When GeSiO<sub>4</sub>(1 0 0) surface in P-42<sub>1</sub>m, tetragonal (d<sub>slab</sub> = 6.5 Å) is calculated with vdW-DF-C09, the electron affinity (EA) is 5.62 eV. When SrCaGe(0 0 1) surface in Pnma, orthorhombic (d<sub>slab</sub> = 9.2 Å) is calculated with PBEsol+D3(BJ), the electron affinity (EA) is 1.28 eV. When NaCl(1 1 0) surface (d<sub>slab</sub> = 14.1 Å) is calculated with PBE, the electron affinity (EA) is 1.95 eV. Experimentally, NaCl (rock salt, Fm-3m) has an electron affinity of 0.5 eV (single crystal, from lowering of Na work function at Na colloids in NaCl, photoconductivity versus photoemission threshold). When an isolated sheet of InTe is calculated with PBEsol, the electron affinity (EA) is 4.11 eV. We ran r2SCAN on KAuS(1 0 0) surface in Cmcm, orthorhombic (d<sub>slab</sub> = 15.7 Å) and found that its electron affinity (EA) is 2.10 eV. We ran PBE0@PBE on a thin (001)-oriented layer of ZrGeO<sub>4</sub> (with a thickness of about 10 Å) and found that its electron affinity (EA) is 2.57 eV. When the (11-20) surface of wurtzite CdS in P63mc (6.3 Å film) is calculated with r2SCAN, the electron affinity (EA) is 3.88 eV. As measured, CdS (P63mc) has an electron affinity of 4.8 eV (single crystal, photoemission). When the (001) surface of MgO in Fm-3m (4.2 Å film) is calculated with LDA, the electron affinity (EA) is 2.09 eV. In experiments on MgO (Fm-3m), the electron affinity is 1 eV. When the (11-20) surface of Cd2SeTe in P3m1 (6.8 Å film) is calculated with PBE, the electron affinity (EA) is 3.98 eV. We ran HSE06 on an isolated sheet of Zr<sub>3</sub>SeS<sub>5</sub> and found that its electron affinity (EA) is 5.00 eV. When the (110) surface of GeSiC2 in I-42d (7.9 Å film, hydrogen-capped) is calculated with PBE, the electron affinity (EA) is 2.55 eV. When the (110) surface of rutile TiO2 in P42/mnm (16.2 Å film) is calculated with r²SCAN+rVV10, the electron affinity (EA) is 5.60 eV. As measured, TiO2 (rutile, P42/mnm) has an electron affinity of 4 eV (single crystal, vacuum-reduced n-type, derived using Au work function 4.9 eV, Au Schottky barrier height). We ran PBEsol on Hg<sub>2</sub>ZnSSe<sub>2</sub>(0 1 0) surface in Cm, monoclinic (d<sub>slab</sub> = 6.3 Å) and found that its electron affinity (EA) is 4.53 eV. When A-type Sc<sub>2</sub>O<sub>3</sub>(0001) surface (d<sub>slab</sub> = 11.1 Å) is calculated with PBEsol, the electron affinity (EA) is 3.15 eV. We ran HSEsol on Zn<sub>3</sub>SSe<sub>2</sub>(10-10) surface in P6<sub>3</sub>mc, hexagonal (d<sub>slab</sub> = 10.3 Å) and found that its electron affinity (EA) is 3.69 eV. When a thin (11-20)-oriented layer of Sb (≈11 Å thick, Sb → As substitution at the outermost Sb sites) is calculated with PBEsol, the electron affinity (EA) is 4.71 eV. When a sheet of MoTe4Br in P-1 (1 layer) is calculated with HSE06, the electron affinity (EA) is 3.95 eV. We ran LAK on an isolated sheet of Pb<sub>3</sub>SnO<sub>4</sub> in Pm, monoclinic (2-layer stack) (remark: doubtful) and found that its electron affinity (EA) is 3.33 eV. When Zn<sub>5</sub>SeTe<sub>4</sub>(1 0 0) surface in I-4, tetragonal (d<sub>slab</sub> = 9.5 Å) is calculated with PBEsol, the electron affinity (EA) is 3.90 eV. We ran PBE on neutral S on the W site in a sheet of WS<sub>2</sub> (cell size N<sub>atoms</sub> = 36) and found that its electron affinity (EA) is 4.78 eV. When tetragonal GeO<sub>2</sub>(0 0 1) surface (d<sub>slab</sub> = 5.8 Å) is calculated with PBEsol, the electron affinity (EA) is 5.93 eV. We ran PBE0@PBE on a sheet of δ-GaSe in P63mc (4 layers) and found that its electron affinity (EA) is 3.32 eV. Measurements on GaSe (phase not stated) find an electron affinity of 3.35 eV. We ran PBEsol on anti-CdCl2-type Cs<sub>2</sub>O(11-20) surface in R-3m, rhombohedral (d<sub>slab</sub> = 10.3 Å) and found that its electron affinity (EA) is 1.44 eV. Experiment gives Cs2O (R-3m) an electron affinity of 0.6 eV. We ran TPSS on HgGeNAs(11-20) surface in P3m1, trigonal (d<sub>slab</sub> = 7.7 Å) and found that its electron affinity (EA) is 4.18 eV. We ran r²SCAN+rVV10 on a sheet of In2SeS in Pm (2 layers) and found that its electron affinity (EA) is 4.47 eV. When HT-clinoenstatite MgSiO<sub>3</sub>(0 0 1) surface (d<sub>slab</sub> = 7.4 Å) is calculated with r2SCAN, the electron affinity (EA) is 2.35 eV. When an isolated sheet of CaCdI<sub>4</sub> in P2/m, monoclinic (4-layer stack) is calculated with PBE+D3(BJ), the electron affinity (EA) is 4.10 eV. When the (110) surface of chalcopyrite AgGaS2 in I-42d (8.2 Å film) is calculated with PBE+D3(BJ), the electron affinity (EA) is 4.36 eV. We ran PBE on zinc-blende GaN(1 1 0) surface (d<sub>slab</sub> = 8.0 Å) and found that its electron affinity (EA) is 4.19 eV. When GaN (P63mc) is measured, the electron affinity is 4.06 eV (approximate). We ran PBE on Al<sub>5</sub>InAs<sub>6</sub>(0 1 0) surface in Cm, monoclinic (d<sub>slab</sub> = 18.3 Å) and found that its electron affinity (EA) is 4.32 eV. We ran PBE on Sr<sub>2</sub>TiSnO<sub>6</sub>(1 0 0) surface in I4/m, tetragonal (d<sub>slab</sub> = 11.3 Å) and found that its electron affinity (EA) is 3.50 eV. When BiSeI(0 1 0) surface in Pnma, orthorhombic (d<sub>slab</sub> = 6.3 Å) is calculated with PBEsol, the electron affinity (EA) is 4.19 eV. In experiments on BiSeI (Pnma), the electron affinity is 4.1 eV (film, UPS ionisation energy minus the measured optical gap).